At the QSGW with the vertex level, SnGe<sub>7</sub> [P-43m] shows an E<sub>g</sub> (QSGW with vertex corrections) of 0.23 eV and a minimum direct band gap from QSGW with vertex corrections of 0.23 eV. In experiments on SnGe7 (alloy, Fd-3m), the band gap is 0.46 eV (film, 295 K, photoluminescence peak) and the band gap is 0.49 eV (film, 4 K, photoluminescence peak).
According to QSGW with the vertex, β-Bi<sub>2</sub>O<sub>3</sub> has an E<sub>g</sub> (QSGW with vertex corrections) of 3.56 eV and a minimum direct band gap from QSGW with vertex corrections of 3.56 eV. In experiments on it, the band gap is 2.58 eV (β, tetragonal).